Simulation summary

Zr$_{2}$BI$_{2}$ (P-3m1) by GGA-PBEsol => intrinsic resistivity at 300 K 38.2 μΩ cm
ThZnSi (P6$_{3}$/mmc) by r²SCAN => intrinsic resistivity at 300 K 19.1 μΩ cm
PbNbSe2 (P63/mmc) by r²SCAN => intrinsic resistivity at 300 K 46.0 μΩ cm
lanthanum nickel carbide (LaNiC$_{2}$) (Amm2) by GGA-PBEsol => intrinsic resistivity at 300 K 74.4 μΩ cm
Ba2RhH6 (Fm-3m) by r²SCAN => intrinsic resistivity at 300 K 19.6 μΩ cm
NiSbAs (Pmn2$_{1}$) by GGA-PBEsol => intrinsic resistivity at 300 K 15.6 μΩ cm
Li$_{2}$OsSi (F-43m) by r²SCAN => intrinsic resistivity at 300 K 10.3 μΩ cm
ThCo$_{2}$Be$_{2}$ (I4/mmm) by r²SCAN => intrinsic resistivity at 300 K 21.1 μΩ cm
HfTaRe$_{2}$ (Fm-3m) by r²SCAN => intrinsic resistivity at 300 K 5.9 μΩ cm
ordered PdCd$_{0.5}$Zn$_{0.5}$ (P4/mmm) by GGA-PBEsol => intrinsic resistivity at 300 K 3.4 μΩ cm
LiCuSb (F-43m) by r²SCAN => intrinsic resistivity at 300 K 8.2 μΩ cm
La4Ac (R-3m) by GGA-PBEsol => intrinsic resistivity at 300 K 91.5 μΩ cm
ThS (Fm-3m) by r²SCAN => intrinsic resistivity at 300 K 11.4 μΩ cm; vs experiment: resistivity 20 μΩ cm (polycrystal, 295 K, approximate value)
Pt3CdIn2 (P6/mmm) by r²SCAN => intrinsic resistivity at 300 K 10.5 μΩ cm
Y$_{2}$Ni$_{2}$In (Cmmm) by GGA-PBEsol => intrinsic resistivity at 300 K 17.8 μΩ cm
Na$_{2}$Au (I4/mcm) by r²SCAN => intrinsic resistivity at 300 K 4.7 μΩ cm